Calculated properties

* Cs3Sb2I9 (caesium antimony iodide) (space group P-3m1): r²SCAN lattice constant a 8.546 Å, lattice constant c 10.518 Å; vs measured: a = 8.42, c = 10.386 Å
* xenotime yttrium(III) phosphate (space group I41/amd): HSE06 calculated least direct gap 8.04 eV; vs measured: optical gap 8.55 eV (powder, 7 K, exciton peak in VUV luminescence excitation spectrum)